## triclinic N4SnSr4 (P-1)
the study of doping limits (r²SCAN, against HSE06's band edges) results
n-type doping limit (E_CBM − EF): -0.57 eV
E_pin(p-type) − E_VBM: 1.06 eV

## monoclinic As2Se3 (P21/c)
HSE06+D3 results
volume per atom: 23.7 Å³/atom
observed: volume 25.62 Å³/atom (diffraction)

## C4H10N2S (P21/c)
HSE06 results
calculated smallest direct gap: 4.57 eV

## orthorhombic CCrV(120) surface (P21212)
r2SCAN results
surface energy σ: 2.87 J/m2

## monoclinic F8Sn2Zr (C2/m)
r²SCAN+rVV10 results
volume per atom: 16.7 Å³/atom

## SrSb2S4 (P21/c)
r²SCAN+rVV10 results
volume per atom: 25.2 Å³/atom

## SrBeSbH (P3m1)
r²SCAN+rVV10 results
density: 4.81 g/cc
energy above the lowest-energy combination of other phases: -98 meV atom⁻¹
cohesive energy (E_coh): 3.49 eV/atom

## C2H6N4S2 (C2/c)
G₀W₀@r²SCAN results
calculated Eg,dir − Eg (G0W0, no excitonic effects): 0.15 eV

## pyroxene-type BiGaO3(010) surface
band alignment (HSE06, as a correction to r²SCAN+rVV10) results
limiting overpotential available for splitting neutral water on the most stable crystal face at the HSE06 level: 0.07 eV

## rhombohedral AlGaSb2 (R3m)
an optimally tuned hybrid with spin-orbit coupling results
calculated electronic band gap: 0.81 eV

## orthorhombic BMg(150) surface (Cmcm)
r2SCAN results
vacuum work function: 3.68 eV

## ErPt2Cu (P4/mmm), (111) surface
r2SCAN results
surface energy σ: 1.45 J/m2

## orthorhombic NZr3 (Immm), no spin
r2SCAN results
volume per atom: 18.4 Å³/atom

## hexagonal Bi2FeZr6(10-10) surface (P-62m), no spin
LDA results
surface energy σ: 1.40 J/m2

## InSbSe3 (Pnma), Ge on Sb's site
the study of a defect in HSE06 (with r²SCAN's lattice and size correction) results
HSE06 donor charge transition level below the conduction band minimum: 1.06 eV
EA − E_VBM of the defect (HSE06): 0.66 eV
distance of the deepest charge transition level from the closer band edge, calculated with HSE06: 0.66 eV

## ZrPt (Cmcm), (111) surface
RPBE results
RPBE-calculated oxygen adsorption energy ΔE_O*: -1.68 eV